As measured, unstrained TiSi2 (Fddd) has a resistivity of 15 μΩ cm (bulk). At the DFT-PBEsol level, C54 titanium disilicide (+2.4% [001] uniaxial strain, lateral dimensions fixed) shows a resistivity at 300 K of 12 μΩ cm.

At the DFT-HSE06 level, Au2Cs4SbP in Amm2, orthorhombic (remark: doubtful: it includes the strain energy of another functional's geometry) shows an energy of mixing from Cs2AuSb and Cs2AuP in the Cmcm structure of -1.078 meV/atom.

According to PET-OMat-S (machine-learned potential), TiZrGeSi3 in C2, monoclinic has a bulk modulus of 120 GPa.

According to PET-MAD-S 1.6 (machine-learned potential), InY2Se in R-3m, rhombohedral has a formation energy of -1.3 eV per atom.

At the DFT-PBEsol level, PdCa2O4 in Cmmm, orthorhombic shows a mean electron effective mass of 1.33 electron masses.

According to DFT (LDA), ordered InP0.75Sb0.25 in P-43m, cubic has a volume of 27 Å³ per atom.

At the PBEsol+DMFT level, CuAl2-type iron digermanide shows a largest lasting moment of a d shell in the paramagnet of 0.917 μB, a largest instantaneous moment of a d shell of 1.895 μB and a mass enhancement of the quasiparticles of 2.584.

At the SCAN level, Co3IrGeSi3 in R3, rhombohedral shows a theoretical band gap of 0.0 eV.

At the HSE03 level, PbZnCu2Se4 in I-42m, tetragonal shows a theoretical band gap of 0.0 eV.

At the r2SCAN+rVV10+SOC level, PbSnSeTe in P63mc, hexagonal shows a theoretical band gap of 0.4 eV.

According to DFT-HSE06, titanium diantimonide in P4/nmm, tetragonal (remark: doubtful: it includes the strain energy of another functional's geometry) has a formation energy of -0.3 eV per atom.

At the DFT (LDA) level, SnIn2F4 in I4/mmm, tetragonal (remark: doubtful: the gap is so narrow that the bands may be inverted) shows a mean electron effective mass of 0.25 electron masses.

Experiment gives unstrained InCuSr2O3S (P4/nmm) a band gap of 2.29 eV (powder, diffuse reflectance). At the r2SCAN+D3(BJ)-ATM level, InCuSr2O3S in P4/nmm, tetragonal (-0.8% isotropic strain within the (001) plane) shows a theoretical band gap of 1.3 eV.

Measurements on Ca2SiO4 (P21/c) find a volume of 14.02 Å³/atom (298 K, diffraction). At the r2SCAN+D4 level, K2NiF4-type dicalcium silicate shows a volume of 10 Å³ per atom.

According to HISS, ZnRb2F6 in Fm-3m, cubic (remark: doubtful: the run may have ended in a false, metastable or unconverged electronic or spin state; without LO-TO splitting) has a highest zone-center phonon frequency of 487 cm⁻¹.

According to DSH, NbK2SbO6 in Fm-3m, cubic (at the lattice parameters of K2NbBiO6) has a theoretical smallest direct gap of 4.001 eV.

At the PBE0 level, K4H4TeS3 in P1, triclinic shows a theoretical smallest direct gap of 3.100 eV.

At the WC level, Ga4AlAs2Bi3 in Imm2 shows a theoretical band gap of 0.0 eV.

According to rVV10, LiTeO3F in C2/m, monoclinic has a formation energy of -1.4 eV per atom.

According to vdW-DF-cx, RhWTa2 in Fm-3m, cubic has an elastic constant C44 of 109.8 GPa, a Poisson's ratio (Hill average) of 0.327, a longitudinal speed of sound in a polycrystal of 4.909 km/s, a transverse speed of sound in a polycrystal of 2.489 km/s and an elastic Debye temperature of 328.1 K.

According to DFT-PBEsol, Ga2Tl2S2TeSe in Pm, monoclinic (remark: doubtful: the gap is so narrow that the bands may be inverted) has a mean electron effective mass of 0.17 electron masses.

At the HSE12s+SOC level, W3S8O in Cmmm shows a density of states within about 0.4 eV of the Fermi level of 0.368 states/eV per atom.

At the DFT-PBEsol level, AuSr2Si in Amm2, orthorhombic shows a Poisson's ratio (Hill average) of 0.292, a longitudinal speed of sound in a polycrystal of 3.483 km/s, a transverse speed of sound in a polycrystal of 1.887 km/s and an elastic Debye temperature of 205.6 K.

At the DFT-PBEsol level, Ru3WTa2 in Amm2, orthorhombic shows a bulk modulus of 278 GPa.

At the DFT (LDA) level, AlSiCN in P3m1, trigonal (-1.5% isotropic strain within the (11-20) plane) shows a theoretical band gap of 3.3 eV.

According to GW (G0W0@r2SCAN), Cs2AgScBr6 in Fm-3m has a theoretical band gap of 5.2 eV.

According to r2SCAN+D3(BJ), ordered GaP0.5Sb0.5 in Cm, monoclinic has a volume of 24 Å³ per atom.

At the DFT (LDA) level, Ga4Al2As3Sb3 in P3m1, trigonal shows a volume of 25 Å³ per atom.

According to DFT-PBEsol, CdLiPS4 in I-4, tetragonal has a volume of 23 Å³ per atom.

As measured, AgInSe2 (I-42d) has a formation enthalpy of -241.8 kJ/mol. At the DFT-PBEsol level, silver indium selenide in P3m1, trigonal shows a formation energy of -0.3 eV per atom.

At the DFT-HSE06 level, AlK2H5 in P4/mmm, tetragonal shows a formation energy of -0.3 eV per atom.

At the DFT-HSE06 level, Bi4Te3O4 in Amm2 shows a theoretical band gap of 0.0 eV.